Simulation summary

HgGa2Se3 (P21/m) by r²SCAN → net magnetic moment μ 0.0 μB per atom
Ge2SeS (P-1) by HSE06 → calculated minimum direct band gap 1.54 eV; vs experiment: Ge2SeS (alloy, Pnma): smallest direct gap = 1.38 eV (polarised absorption and photoreflectance)
CaAl2As2O7 (R32) by r²SCAN → bulk elastic modulus 75 GPa
X2-LSO by r²SCAN → G-modulus 68 GPa, modulus of elasticity 169 GPa; vs experiment: shear modulus = 71 GPa (polycrystal, 295 K, impulse excitation), Young's modulus = 176 GPa (polycrystal, 295 K, impulse excitation)